Zr2As3Se [P4mm] by DFT-PBEsol => logarithmic mean energy of the phonons that couple 18.2 meV, product of λ and the phonons' mean square energy 124 meV²
MoTe2 [P63/mmc] by HSE06+D3 => volume 22.9 Å³/atom [experimental value: volume 24.96 Å³/atom (diffraction)]
PbLuInS4 [Pnma] by DFT-r2SCAN => volume 23.1 Å³/atom
CdTi3N2 [P63/mmc] by DFT-r2SCAN => calculated band gap 0.00 eV
Li2CaHfO4 [I-4m2] by DFT-HSE06 => calculated band gap 5.57 eV
Y2NbRu3 [P4/mmm] by PBEsol with the coupling to phonons => Sommerfeld coefficient γ 5.12 mJ/(mol K²)
RbHg2PBr2 [P-4m2] by r2SCAN+rVV10 => density-of-states mass of the electrons 0.21 mₑ, electron mass in the lightest direction 0.18 mₑ, electron mass in the heaviest direction 0.32 mₑ, electrons' distance to the next band at their edge 1.51 eV, density-of-states mass of the holes 3.33 mₑ, hole mass in the lightest direction 0.30 mₑ
K2Nb2O5 [P4/mmm] by DFT-r2SCAN => width of the clear window above the lowest plasmon 1.19 eV, width of the hyperbolic range of photon energy 0.76 eV, chroma C* 24, lightness L* 57, redness a* 7, yellowness b* 24
NaBaRhH6 [F-43m] by DFT-r2SCAN => density 3.80 g/cm³, energy above competing phases -25 meV/atom, cohesive energy 3.07 eV/atom
RbGeBr3 [R3m] by DFT-HSE06 => calculated least direct gap 1.26 eV
zircon-type ScPO4 by evGW0 from PBE => least direct gap by evGW0 8.88 eV
BiSbO2I2 [Pmma] by r2SCAN+D4 => volume 24.2 Å³/atom
HgSiO2 [Fd-3m] by DFT-r2SCAN => volume 13.5 Å³/atom
RbNbS3 [P63mc] by DFT-HSE06 => calculated band gap 0.88 eV
VCrSi4 [Cmmm] by DFT-r2SCAN => formation energy -0.32 eV/atom
MgCdO2 [Fd-3m], gap: HSE06, wavelength: 589, thickness: 500 by r2SCAN with independent particles and HSE06's gap => electronic permittivity by independent particles 3.91
LiAuSb [F-43m] by DFT-r2SCAN => resistivity at 300 K 12.5 μΩ cm
Li2MgGa [F-43m] by DFT-PBE => volume 17.4 Å³/atom
PdBr2 [C2/m] by r2SCAN+rVV10 => calculated least direct gap 1.08 eV
Nd3TaO7 [Cmc21], temperature: 300 by DFT-r2SCAN => lattice thermal conductivity in its best direction at 300 K by the Boltzmann equation in r2SCAN 3.17 W/(m K), mean lattice thermal conductivity with one isotope of each element at 300 K by the Boltzmann equation in r2SCAN 2.39 W/(m K), share of the heat-carrying phonons' scattering that is by four-phonon collisions at 300 K by the Boltzmann equation in r2SCAN 16 %, free path beyond which half of the heat is carried at 300 K by the Boltzmann equation in r2SCAN 13.0 nm
CdAu2O4 [I41/a] by DFT-r2SCAN => bulk modulus 123 GPa
CdSb [Pbca] by r2SCAN+rVV10 => hole mass in the heaviest direction 0.56 mₑ, holes' distance to the next band at their edge 0.26 eV, electrons' least distance to the next band, among the states near their edge 0.28 eV, holes' least distance to the next band, among the states near their edge 0.00 eV, mean mass of the heavier carrier 0.23 mₑ, contrast between the electrons' and the holes' directions 4.0 [experimental value: hole mass 0.1 m_e (300 K)]
NbNi4Ga4 [P63/mmc] by a learned potential, at 300 K with vibrations, on a structure that the potential relaxed and DFT didn't => volume at 300 K with vibrations by a learned potential 13.83 Å³ per atom
BeAl2S4 [I-4] by DFT-HSE06 => calculated band gap 3.90 eV